Formula; Space group; Case; Method; Remark; Result; measured
Zr3ON; R-3; -; SOGGA; -; mean atomic volume 14.0 Å³ per atom; -
PbTl2Se2O8; R-3m; -; DFT (PBEsol); -; computed minimum direct band gap 3.633 eV; -
SrAuSb; P-6m2; -; DFT (PBEsol); -; "density of states within about 0.2 eV of the Fermi energy 0.203 states/eV per atom; isotropic shear modulus μ (Hill approximation) 29.15 GPa; VRH Young's modulus 74.09 GPa; second-order elastic constant C11 129.3 GPa; second-order elastic constant C12 59.44 GPa; second-order elastic constant C13 25.58 GPa"; -
Mo3In; P4/mmm; -; SOGGA; -; mean atomic volume 16.5 Å³ per atom; -
In3BP4; P-4m2; -; GFN1-xTB (tight binding); -; mean atomic volume 22.7 Å³ per atom; -
Mg3Au4Sn; Im-3m; -; DFT (r2SCAN); -; "a 6.651 Å; crystal density 11.06 g/cc; nearest-neighbor distance averaged over all atoms 2.880 Å"; -
Cd2HgSnS4; Pmm2; -; hybrid DFT (HSE06); -; "crystal density 5.059 g/cc; nearest-neighbor distance averaged over all atoms 2.582 Å; a 4.206 Å; cell length b 8.685 Å; unit-cell edge length c 6.043 Å; mean Sn-site bond distance (CN = 4) 2.787 Å"; -
SrAu2Ga; R-3m; -; mBEEF; -; "density of states within about 0.2 eV of the Fermi energy 0.371 states/eV per atom; Fermi velocity averaged over the Fermi surface 8.794 10⁵ m/s"; -
TiNiCo4; F-43m; -; DFT (PBEsol); -; mean atomic volume 11.4 Å³ per atom; -
rock-salt cadmium sulfide; -; +0.5% biaxial strain in the (110) plane; hybrid DFT (HSE06); -; "computed minimum direct band gap 2.702 eV; energy relative to the unstrained structure 0.436 meV per atom; average in-plane stress (σxx + σyy)/2 (tensile > 0) 0.686 GPa"; unstrained CdS (P63mc): band gap = 2.4 eV (bulk)
Cd5STe4; Imm2; -; N12; -; formation energy -0.40 eV atom⁻¹; -
CrB2; P63/mmc; -; DFT (LDA); -; formation energy -0.46 eV atom⁻¹; CrB2 (hexagonal, P6/mmm): formation enthalpy = -125.5 kJ/mol, or -0.4336 eV/atom (298 K)
CsRb2InBr4; P2/m; -; r2SCAN+rVV10; -; formation energy -1.81 eV atom⁻¹; -
Ag2ScGaSe2Te2; C2; -; B3PW91; -; computed bandgap 2.21 eV; -
Cu2SnTe3; Imm2; -1.6% biaxial strain in the (001) plane; hybrid DFT (HSE06); doubtful; computed minimum direct band gap 0.325 eV; -
Ca2NI; P6_3/mmc; +2% biaxial strain in the (10-10) plane; DFT (LDA); -; mean atomic volume 22.1 Å³ per atom; -
rhombohedral perovskite LaNiO3; -; -; r2SCAN+SOC; -; computed bandgap 0.00 eV; band gap = 0 eV (a metal, no gap)
MgCuVO4; Cmcm; -; DFT (r2SCAN); -; static εr 12.3; -
MgZnTe2; Pmn2_1; -; rSCAN; -; mean atomic volume 31.1 Å³ per atom; -
YScIn2N4; P-42m; -; hybrid DFT (HSE06); -; computed bandgap 1.83 eV; -
NbZrAg; I4mm; on the lattice of HfZrAg; DFT (PBEsol); -; "density of states within about 0.2 eV of the Fermi energy 1.420 states/eV per atom; Fermi velocity averaged over the Fermi surface 2.510 10⁵ m/s; ħω_p (directional average) 4.134 eV; in-plane Drude plasma frequency 4.268 eV; free-carrier plasma energy in the c direction 3.853 eV; (ρλ)_avg over directions 9.107 10⁻¹⁶ Ω m²"; -
CuAu; P6/mmm; -; DFT (PBEsol); -; density of states within about 0.2 eV of the Fermi energy 0.327 states/eV per atom; -
BiSbGeO5; Cm; +0.8% uniaxial strain along [001]; DFT (PBEsol); -; static εr 36.3; -
Li4Sr3Sn2N6; C2/m; -; hybrid DFT (HSE06); -; mean separation ⟨d⟩ between tin and its 4 closest neighbors 2.093 Å; -
calcium sulfide; P6_3/mmc; -1% uniaxial strain along [11-20]; DFT (PBEsol); -; computed minimum direct band gap 2.562 eV; unstrained CaS (Fm-3m): smallest direct gap = 5.3 eV
BaCuAgSnGe; Imm2; -; PET-OMAD-S (machine-learned potential); -; formation energy -0.34 eV atom⁻¹; -
scheelite-type CaMoO4; I41/a; +2% biaxial strain in the (001) plane; MGGAC; -; computed bandgap 3.99 eV; unstrained CaMoO4 (tetragonal scheelite, I41/a): band gap = 3.79 eV (powder, UV-vis diffuse reflectance)
ZnS; P63mc; -; DFT (r2SCAN); -; static εr 8.5; ZnS (F-43m): static permittivity = 8.9 (300 K, oscillator fit to infrared reflectivity)
AlB2N2P; I-4m2; at 20 GPa; PET-OMat-S (machine-learned potential); -; "lattice thermal conductivity (κxx + κyy + κzz)/3 at 300 K 142.9 W/(m K); in-plane (⊥ c) lattice thermal conductivity at 300 K 154.0 W/(m K); c-axis lattice thermal conductivity at 300 K 120.7 W/(m K); directionally averaged lattice thermal conductivity at 300 K without isotope scattering 147.7 W/(m K)"; -
alpha-rubidium telluride; Pnma; -; SCAN+rVV10; -; formation energy -1.15 eV atom⁻¹; -
FeNi5; P-6m2; -; AM05+SOC; -; net spin moment 0.95 μB/atom; -
In2Si2S3O3; P1; -1% uniaxial strain along [001]; DFT (PBEsol); -; "energy relative to the unstrained structure 0.457 meV per atom; uniaxial stress σ (positive in tension) -0.852 GPa"; -